Computed values

FeSc3C4 in Immm, #71 by r2SCAN meta-GGA -> formation energy -0.50 eV/atom
PdGeF8 in C2/c by r2SCAN meta-GGA -> energy to give off F2 1.87 eV per molecule, mass that the first step gives off as F2 11.5 %
Cs2Mg3Nb2S9 in P1 by r2SCAN meta-GGA -> volume 31.2 Å³/atom
α-tin(II) sulfide by r2SCAN meta-GGA -> magnetic moment 0.00 μB/atom
ScFe4Cu3O12 in Im-3, #204 by r²SCAN+U -> formation energy -1.53 eV/atom
Ni2YSi in Pnma, #62 by r2SCAN meta-GGA -> formation energy -0.71 eV/atom
CrHf2CN2 in C2/m by r2SCAN meta-GGA -> bulk modulus 251 GPa
LiVN2 in Pna21 by r²SCAN, harmonic -> lowest optical phonon at Γ (negative if imaginary) by r2SCAN 168 cm⁻¹, highest phonon at Γ without the LO shift by r2SCAN 926 cm⁻¹, lowest phonon among the waves that double the cell (negative if imaginary) by r2SCAN 106 cm⁻¹, most imaginary phonon (negative, or 0 if there is none) by r2SCAN 0 cm⁻¹, top of the phonon spectrum by r2SCAN 952 cm⁻¹, mean phonon frequency by r2SCAN 434 cm⁻¹
CoFeW4B4 in P4/m, #83 by r2SCAN meta-GGA -> density 14.30 g/cm³, energy above competing phases 49 meV/atom, cohesive energy 6.95 eV/atom, states at Fermi level 0.32 per eV per atom
AgZnVO4 in Pc by DFT (PBEsol) -> formation energy -1.61 eV/atom
Pd4Y3Ge4 in Immm, #71 by r2SCAN meta-GGA -> magnetic moment 0.00 μB/atom
CdCu2Y2Te5 in R3m, #160 by HSE06 hybrid DFT -> calculated band gap 1.07 eV
CrAl2F9 in P-3m1, #164 by r²SCAN+U -> density 3.11 g/cm³, energy above competing phases 24 meV/atom
AcCuS2 in Pnma by HSE06 hybrid DFT -> calculated least direct gap 1.52 eV
Pd2SrGe2 in I4/mmm, #139 by r2SCAN meta-GGA -> bulk modulus 84 GPa
MgAl2O4 in Pmma by r2SCAN meta-GGA -> shear modulus 120 GPa, Young's modulus 298 GPa [observed: MgAl2O4 (Fd-3m): shear modulus 108 GPa; MgAl2O4 (cubic, Fd-3m): Young's modulus 271 GPa (293 K, polycrystal average from single-crystal data)]
Rh2MnV in Fm-3m, #225 by r2SCAN meta-GGA -> states at Fermi level 0.715 per eV per atom
Ba2InBSe5 in Pmc21 by r2SCAN meta-GGA -> magnetic moment 0.00 μB/atom
CoRb2I4 in Fd-3m, #227 by r²SCAN+U -> formation energy -1.08 eV/atom
Mn4La2Ba2O11 in Cmmm, #65 by r²SCAN+U -> calculated least direct gap 1.24 eV
Cr2Ca2Ge2C in I4/mmm, #139 by r²SCAN+rVV10 -> magnetic moment 0.59 μB/atom
FeCoBa2O5 in Pma2, #28 by r2SCAN meta-GGA -> density 6.03 g/cm³, cohesive energy 5.21 eV/atom, states at Fermi level 0.151 per eV per atom
thorium hexaboride (ThB6) in Pm-3m, #221, no spin by DFT (PBE) -> volume 9.9 Å³/atom [observed: ThB6 (Pm-3m): volume 9.94 Å³/atom (diffraction)]
CoKAs in P4/nmm, #129 by r²SCAN+rVV10 -> formation energy -0.31 eV/atom